First-principles data

Task: estimate the revPBE result for α-sodium cobalt oxide (remark: doubtful: it includes the strain energy of another functional's geometry).
Answer: enthalpy of formation -1.20 eV/atom

Experiment gives CsBr (Pm-3m) a formation enthalpy of -405.8 kJ/mol (298.15 K, evaluated thermochemical data).
Q: What does revPBE+D3(BJ) give for rock-salt caesium bromide (remark: doubtful: it includes the strain energy of another functional's geometry)?
A: The enthalpy of formation is -2.01 eV/atom.

Q: What does SevenNet-0 (machine-learned potential) give for Y3GaO6 [R3, No. 146]?
A: The enthalpy of formation is -3.08 eV/atom.

Task: estimate the DFT (PBEsol) result for Si5C [Imm2, No. 44].
Answer: enthalpy of formation 0.12 eV/atom